YZrPt4Al2 [P-6m2]; v2-sregTM; density of states within about 0.2 eV of the Fermi level: 0.568 states/eV per atom
Fe6PbSi [P4/mmm]; PET-OMat-S (machine-learned potential); bulk modulus: 114 GPa
BaRuRhP2 [I-4m2]; r2SCAN; density of states within about 0.2 eV of the Fermi level: 0.331 states/eV per atom
Mg2La3In [Cmmm]; SG4; volume: 29.8 Å³/atom
Rh3AuAl4 [P4/mmm]; HISS+SOC; calculated band gap: 0.00 eV
SnPbGe4 [Imm2], +2.25% shear strain between [010] and [100]; HSE06; calculated band gap: 0.00 eV
NiAgAl2 [R3m]; PBEsol+DMFT; largest lasting moment of a d shell in the paramagnet: 0.108 μB; largest instantaneous moment of a d shell: 0.967 μB; mass enhancement of the quasiparticles: 1.294
L12 MnNi3, +1% uniaxial strain along [001]; r2SCAN; lowest optical phonon at the zone centre (negative if imaginary): 212.1 cm⁻¹
YCrSi [P4/nmm]; r2SCAN (remark: not the ground state; doubtful); density of states within about 0.2 eV of the Fermi level: 1.098 states/eV per atom
Cs3KAu2AsP [Pm]; PBEsol; calculated band gap: 0.73 eV
Zr2TiPt [P4/mmm]; LDA; volume: 18.1 Å³/atom
Ba2InTaO6 [Fm-3m]; r2SCAN; lattice constant a: 8.305 Å; density: 7.728 g/cm³; mean distance to the nearest neighbour: 2.197 Å; vs expt.: a = 8.281 Å
Hf2TiTe6 [P-3m1]; vdW-DF2; density of states within about 0.2 eV of the Fermi level: 0.367 states/eV per atom
PbTa2O6 [C2/m]; MACE-MPA-0 (machine-learned potential); shear modulus (Hill average): 46.01 GPa; Young's modulus (Hill average): 120.2 GPa; Poisson's ratio (Hill average): 0.306; longitudinal speed of sound in a polycrystal: 4.540 km/s; transverse speed of sound in a polycrystal: 2.401 km/s; elastic Debye temperature: 321.3 K
HfV3P2 [I4mm], -1.5% biaxial strain in the (110) plane; r2SCAN+SOC; density of states within about 0.2 eV of the Fermi level: 0.694 states/eV per atom; energy relative to the unstrained cell: 9.519 meV/atom; mean in-plane stress, positive in tension: -7.540 GPa
SrPtAl2 [R3m]; PET-OMat-S (machine-learned potential); bulk modulus: 61 GPa